According to PBEsol, RbCNS in Pbcm has a computed bandgap of 4.04 eV.
According to PET-OMat-S (machine-learned potential), ScHf2Fe9 intermetallic in R-3m has a mean atomic volume of 13.5 A^3/atom.
According to TPSSh, β-trilithium phosphate in Pmn2_1 (-1% uniaxial strain along [100]) has a computed min. direct gap of 7.429 eV. Experiment gives unstrained Li3PO4 (Pnma) an optical gap of 8.37 eV (single crystal, 78 K, optical absorption edge at K = 100 cm-1).
According to r2SCAN, TlAt (thallium(I) astatide) in Fm-3m has an electron effective mass of 0.26 m₀.